{"compound": "ordered SrPb2I2.5Br3.5", "space_group": "Pm", "method": "r²SCAN+rVV10", "theoretical energy gap [eV]": 2.6}
{"compound": "B19 AuTi martensite(100) surface", "system": "film thickness 18.4 Å", "method": "HSE06", "theoretical energy gap [eV]": 0.0}
{"compound": "Pt5In", "system": "(010) film, about 8 Å thick ({110} on the underlying cubic axes), with Au for the outermost Pt", "method": "MS-PBEl", "theoretical energy gap [eV]": 0.0}
{"compound": "α-zirconium nitride chloride", "system": "atomically thin sheet, 3-layer", "method": "HSE06+D3(BJ)", "theoretical energy gap [eV]": 2.9, "lab value": "bulk ZrNCl (R-3m): band gap 2.5 eV"}
{"compound": "scandium(III) sulfide(001) surface", "space_group": "Fddd", "system": "film thickness 16.4 Å", "method": "r²SCAN", "theoretical energy gap [eV]": 1.6, "lab value": "bulk Sc2S3 (Fddd): band gap 2.8 eV"}
{"compound": "zinc-blende AlAs", "space_group": "F-43m", "system": "(110) surface, 16.1 Å film", "method": "HSE06@PBE", "theoretical energy gap [eV]": 1.7, "lab value": "bulk AlAs (F-43m): band gap 2.16 eV"}
{"compound": "gamma-TaNO", "method": "optB88-vdW", "theoretical energy gap [eV]": 2.2, "lab value": "band gap 2.03 eV (powder, optical)"}
{"compound": "Zn3Au2Nb(101) surface", "space_group": "P4/mmm", "system": "film thickness 11.1 Å", "method": "HISS", "theoretical energy gap [eV]": 0.0}
{"compound": "ScTlGeCl6", "space_group": "P312", "system": "(11-20) surface, 6.7 Å film", "method": "PBEsol", "theoretical energy gap [eV]": 3.3}
{"compound": "Ag2YbSi2(100) surface", "space_group": "I4/mmm", "system": "film thickness 6.2 Å", "method": "HSE06", "theoretical energy gap [eV]": 0.0}
{"compound": "Fe2Al", "space_group": "P-3m1", "system": "(0001) surface, 10.2 Å film", "method": "PBEsol", "theoretical energy gap [eV]": 0.0}
{"compound": "GaTi2N(11-20) surface", "space_group": "R3m", "system": "film thickness 4.4 Å", "method": "r²SCAN", "theoretical energy gap [eV]": 0.0}
{"compound": "InAu3Sc4(11-20) surface", "space_group": "R-3m", "system": "film thickness 12.0 Å", "method": "SOGGA", "theoretical energy gap [eV]": 0.0}
{"compound": "SiSbTe3", "space_group": "R-3", "system": "atomically thin sheet, 2-layer", "method": "HSE12s", "theoretical energy gap [eV]": 1.2, "lab value": "bulk SiSbTe3 (R-3): band gap 0.6 eV (powder, optical absorption edge)"}
{"compound": "Zr5MoRh4", "space_group": "P4/mmm", "system": "(101) surface, 12.9 Å film", "method": "HSE12s", "theoretical energy gap [eV]": 0.0}
{"compound": "Mg2Pd5Al", "space_group": "Pbam", "system": "(100) surface, 8.1 Å film", "method": "vdW-DF2", "theoretical energy gap [eV]": 0.0}
{"compound": "LaBrI2", "space_group": "Cmcm", "system": "atomically thin sheet, 2-layer", "method": "LDA", "theoretical energy gap [eV]": 2.3}
{"compound": "CoRhSrSi2(100) surface", "space_group": "I-4m2", "system": "film thickness 4.0 Å", "method": "LDA", "theoretical energy gap [eV]": 0.0}
{"compound": "Mg3Si2", "space_group": "P4/mbm", "method": "r²SCAN", "theoretical energy gap [eV]": 0.0}
{"compound": "LuYS3", "space_group": "Cmcm", "method": "HSE06", "theoretical energy gap [eV]": 1.6}
{"compound": "Pt4Mo(100) surface", "space_group": "I4/m", "system": "film thickness 15.5 Å", "method": "HSE06", "theoretical energy gap [eV]": 0.0}
{"compound": "A15 InNb3", "method": "SCAN", "theoretical energy gap [eV]": 0.0, "lab value": "band gap 0 eV (a metal, no gap)"}
{"compound": "Al2Pd5La(100) surface", "space_group": "I4/mmm", "system": "film thickness 6.2 Å", "method": "PBEsol", "theoretical energy gap [eV]": 0.0}
{"compound": "AsSeCl", "space_group": "P3m1", "method": "HSE06+D3(BJ)", "theoretical energy gap [eV]": 1.6}
{"compound": "AlCuNi(010) surface", "space_group": "Cmcm", "system": "film thickness 11.7 Å", "method": "HSE06", "theoretical energy gap [eV]": 0.0}
{"compound": "PdAuSn", "space_group": "I4mm", "system": "(110) surface, 15.0 Å film", "method": "r²SCAN", "theoretical energy gap [eV]": 0.0}
{"compound": "AlCoRh2(11-20) surface", "space_group": "P3m1", "system": "film thickness 4.0 Å", "method": "HSE06", "theoretical energy gap [eV]": 0.0}
{"compound": "Tl2Pd", "space_group": "I4/mcm", "method": "HSE06", "theoretical energy gap [eV]": 0.0, "lab value": "band gap 0 eV (C16, a metal, no gap)"}
{"compound": "Cd3S2Se", "space_group": "P63mc", "system": "(10-10) surface, 3.6 Å film", "method": "LDA", "theoretical energy gap [eV]": 1.7}
{"compound": "In2Sc2YN5(110) surface", "space_group": "I4/mmm", "system": "film thickness 7.0 Å", "method": "PBEsol", "theoretical energy gap [eV]": 0.3}
{"compound": "Ta2BP", "space_group": "P63/mmc", "method": "r²SCAN", "theoretical energy gap [eV]": 0.0}
{"compound": "BiTaTi2", "system": "thin (110)-oriented layer, ca. 12 Å thick, outermost bismuth exchanged for phosphorus", "method": "HSE12s", "theoretical energy gap [eV]": 0.0}